Mg2TaN3 (Cc) | r2SCAN+rVV10 | magnetization M: 0.00 μB/atom
CsVF6 (R-3m) | r2SCAN+rVV10 | enthalpy of formation: -3.14 eV/atom
LiZnAs (Pnma) | DFT-r2SCAN | enthalpy of formation: -0.58 eV/atom
ThSbTe (Immm) | rev-vdW-DF2 | enthalpy of formation: -0.99 eV/atom
Hf₃Ba₄PoO₁₂ (P4/mbm) | a calculation of effective masses (r2SCAN on HSE06's structure, without spin-orbit coupling) | m_h* along the lightest direction: 0.16 mₑ | effective hole mass m_h* along the direction of largest mass: 27.29 mₑ | energy separation between the highest and second-highest valence bands at the VBM k-point: 2.44 eV | smallest splitting between the lowest and next conduction bands near the conduction band minimum: 0.00 eV | smallest separation ΔE_min to the next band for near-edge hole states: 2.33 eV | magnitude of the exchange splitting of the conduction band edge: 0.00 eV
delafossite copper(I) aluminate (R-3m) | DFT-HSE06 | calculated minimum direct band gap: 3.97 eV
TlCl (Cmcm) | r2SCAN+rVV10 (remark: without LO-TO splitting) | maximum zone-center phonon frequency (no LO-TO splitting): 112 cm^-1
Sb₂PoSe₂ (R-3m) | r2SCAN+D4 | magnetization M: 0.00 μB/atom
TaBiBa₂O₆ (R-3) | r2SCAN, of the electrons alone, at long wavelengths | refr. index: 2.268 | refractive index anisotropy (Δn): 0.021
SnY₂Te₅Se₂ (Cmcm) | r2SCAN+rVV10 | width of the photon-energy range with indefinite permittivity: 0.98 eV | chroma: 15 | lightness L*: 81 | a* (CIE 1976 L*a*b*): 0.00 | CIE b*: 15 | smallest eigenvalue of the plasma frequency tensor: 0.05 eV
RbCuO (I4/mmm) | rev-vdW-DF2 | enthalpy of formation: -1.05 eV/atom
K2HfO3 (Cmcm) | DFT-r2SCAN (remark: without LO-TO splitting) | maximum zone-center phonon frequency (no LO-TO splitting): 745 cm^-1
Cd₉Au₂Ti₂ (I4/mmm) | r2SCAN+rVV10 | magnetization M: 0.00 μB/atom
Rh₃Sc₆Lu (P4/mmm) | a learned potential, which relaxed it where DFT didn't | MLIP-relaxed volume: 20.07 Å3/atom | E_form (relaxed and evaluated with an ML potential): -0.596 eV/atom | distance to the convex hull for the structure optimised solely with a machine-learnt potential: 54 meV/atom
CdBa₂P₂ (Cmc2₁), temperature: 300 | Boltzmann equation in PET-MAD, on a structure that the potential relaxed and DFT didn't | Tr(κ_L)/3 at 300 K (BTE, ML interatomic potential): 1.77 W/(m·K) | highest principal lattice thermal conductivity at 300 K from the Peierls–Boltzmann equation with a machine-learned force field: 2.53 W/(m·K) | LTC in the most thermally resistive direction at 300 K from the phonon Boltzmann equation with MLIP force constants: 1.13 W/(m·K) | MLIP-based Boltzmann-transport lattice thermal conductivity anisotropy (highest/lowest direction) at 300 K: 2.25 | directionally averaged lattice thermal conductivity κ_L of the isotopically pure crystal at 300 K from the phonon BTE with an ML potential: 1.78 W/(m·K) | average phonon broadening relative to mode frequency at 300 K from the BTE with a machine-learning force field: 2.0 %
GdCaNaF₆ (P3) | DFT-r2SCAN | ρ: 4.97 g/cc | energy relative to the most stable decomposition products: -6 meV/atom | E_coh: 5.44 eV/atom
pre-perovskite PbTiO3 (I4/m), temperature: 300, bands: hse06, carriers: holes, doping: 19 | phonons at Γ and the response to a field (r2SCAN+rVV10) | ε_static as supplied to AMSET: 41.1 | effective polar optical phonon energy ħω_po: 46 meV
SnPtSe (Pca2₁) | DFT-r2SCAN (remark: without LO-TO splitting) | maximum zone-center phonon frequency (no LO-TO splitting): 215 cm^-1
Be₃NiCo₂ (Cmcm) | DFT-r2SCAN | mean atomic volume: 8.5 Å3/atom
ZnAu₂Ti (P4/mmm) | DFT-r2SCAN | mean atomic volume: 16.3 Å3/atom
GaTlAs₂ (I-42d) | r2SCAN with spin-orbit coupling | signed inversion gap at the r2SCAN level (positive if normal, negative if inverted): -0.54 eV
Ga₂Li₃ (R-3m) | r2SCAN+rVV10 | mean atomic volume: 14.8 Å3/atom; vs lab value: volume 15.30 Å³/atom (diffraction)
Li₂BAsO₄ (P2₁) | DFT-r2SCAN | magnetization M: 0.00 μB/atom
Au2Bi (Fd-3m) | DFT-r2SCAN | mean atomic volume: 21.5 Å3/atom; vs lab value: volume 20.87 Å³/atom (diffraction)